First-principles data

Task: estimate the HSE06 result for a Cr(W) center in WV2O6 (space group P42/mnm) (substitution level 1/4).
Answer: density of states within about 0.4 eV of the Fermi energy 0.002 states/eV per atom, net spin magnetisation per cell 16 μ_B and maximum atom-resolved spin moment 2.591 μ_B

Task: estimate the HSE06+D3(BJ) result for hafnium triselenide (space group P21/m).
Answer: computed largest energy gap near the Fermi level 0.965 eV and computed energy gap between occupied and unoccupied states 0.965 eV
In the lab, it shows a band gap of 1.02 eV.

Q: What does r²SCAN+D3(BJ)+SOC give for the Ga2Al5N7 (100) surface (space group C2/m) (t_film = 9.1 Å) (remark: doubtful: the cells may differ in a second way, such as a distortion that only some of them made, so their differences needn't come from the stated change)?
A: The E_vac − E_CBM is 2.6 eV.

Q: What does SOGGA11 give for Mg6ZrSc7 (space group Amm2)?
A: The V/N is 25 Å³ per atom.

Q: What does HSE06 give for the CaYCuTe3 (010) surface (space group P21/m) (t_film = 6.3 Å)?
A: The mean nearest-neighbour distance is 2.764 Å, the slab thickness d between the centres of the outermost atoms is 5.586 Å and the minimum distance between any two atoms is 2.519 Å.

Task: estimate the PBEsol result for a neutral V(W) center (next to 4 Mo and 4 W) in NbW3Mo2 (space group P4/mmm) (24-site supercell).
Answer: density of states within about 0.4 eV of the Fermi energy 0.659 states/eV per atom

Task: estimate the HSE06 result for the (010) surface of Fe2Pt3Al (space group Cmmm) (17.5 Å film).
Answer: WF 4.8 eV

Q: What does vdW-DF-C09 give for a 2D sheet of TaSnSe4 (space group C2/m) (2-layer stack) (remark: doubtful)?
A: The WF is 5.4 eV.

Task: estimate the r2SCAN result for a neutral Fe vacancy (8-fold site) in GdFe5 (space group P6/mmm) (36-atom cell, Fe-rich) (remark: doubtful: it includes the strain energy of another functional's geometry).
Answer: ΔEf 1.9 eV

Task: estimate the PBEsol result for a neutral H(i) center in Zr5C3N2 (space group R-3m) (40-atom cell, μi = μi(pure element)).
Answer: ΔEf 0.9 eV

Task: estimate the PET-MAD-S 1.6 (machine-learned potential) result for Y3Sn3Ge (space group Cmcm).
Answer: bulk modulus K 61 GPa

Q: What does HISS+SOC give for the Al2BPAs2 (11-20) surface (space group P3m1) (t_film = 5.6 Å)?
A: The computed E_gap is 1.0 eV.

Q: What does PBEsol give for Cd substituting for Mg in MgAg2Zn (space group Fm-3m) (1 in 8)?
A: The ΔE_sub is 0.6 eV.

Q: What does BEEF-vdW give for Ba4Te2PS7 (space group Cm) (middle pair)?
A: The computed largest energy gap near the Fermi level is 1.457 eV and the computed energy gap between occupied and unoccupied states is 1.457 eV.

Q: What does HSE06 give for a neutral Pt(i) center in La2Pt3NiAl4 (space group P-4m2) (30-site supercell)?
A: The density of states within about 0.4 eV of the Fermi energy is 0.521 states/eV per atom.

Q: What does r2SCAN give for Hf2CuGe2 (space group C2/m)?
A: The minimum distance between any two atoms is 2.359 Å.

Q: What does PBEsol give for LuScV3O8 (space group Cm)?
A: The magnetic moment is 0.4 μB per atom.

Task: estimate the PBEsol result for Mg4Co3IrSn4 (space group I-42m).
Answer: enthalpy of formation -0.2 eV atom⁻¹

Task: estimate the r2SCAN result for the (100) surface of AgCuZn2 (space group I-4m2) (9.3 Å film).
Answer: WF 4.3 eV

Q: What does HSE06+D3(BJ) give for a 2D sheet of indium sulphide (space group Pbam) (layer number N = 1)?
A: The ionization potential (IP) is 7.1 eV.

Task: estimate the r²SCAN+SOC result for the In2PBi (110) surface (space group I-42d) (t_film = 4.5 Å).
Answer: ionization potential (IP) 4.8 eV

Task: estimate the r²SCAN+SOC result for a neutral V(Cu) center (4-fold site) in Ca2Cu3ZnGe4 (space group P-4m2) (30-atom cell, μi = μi(pure element)) (remark: doubtful: it includes the strain energy of another functional's geometry).
Answer: ΔEf 1.1 eV

Q: What does PBEsol give for a neutral V(La) center in LaLuCu2O2Se2 (space group P4mm) (32-atom cell, μi = μi(pure element))?
A: The ΔEf is 8.1 eV.

Q: What does PBEsol give for the InGa2P3 (100) surface (space group C2/m) (t_film = 11.9 Å)?
A: The surface energy per unit area is 0.8 J/m^2.

Q: What does HISS give for a neutral V(Nb) center in NbW3 (space group Fm-3m) (32-site supercell)?
A: The density of states within about 0.4 eV of the Fermi energy is 0.400 states/eV per atom.

Task: estimate the r2SCAN result for a neutral V(W) center (site 2 of 2) in ordered TaW0.75Mo0.25 (space group Pmmm) (32-atom cell, μi = μi(pure element)).
Answer: ΔEf 3.4 eV

Task: estimate the vdW-DF-cx result for the beta-SrHN (110) surface (t_film = 10.4 Å).
Answer: ionization potential (IP) 3.1 eV

Q: What does r2SCAN give for a neutral V(Ru) center (14-fold site) in Ru3Ir2Cu2Al3 (space group P-1) (30-site supercell)?
A: The density of states within about 0.4 eV of the Fermi energy is 0.801 states/eV per atom.

Task: estimate the r2SCAN result for the (110) surface of W2MoCo3 (space group Pmm2) (6.4 Å film).
Answer: WF 4.9 eV

Task: estimate the r2SCAN result for the MoBiF6 (10-10) surface (space group R-3) (t_film = 4.9 Å).
Answer: ionization potential (IP) 5.4 eV

Task: estimate the r2SCAN result for Rh3Cu5 (space group R-3m).
Answer: density of states within about 0.4 eV of the Fermi energy 0.878 states/eV per atom

Q: What does GAM give for a neutral V(Si) center (site 9 of 9) in ordered Sn0.25Si0.75 (space group Pm) (24-site supercell)?
A: The density of states within about 0.4 eV of the Fermi energy is 0.169 states/eV per atom.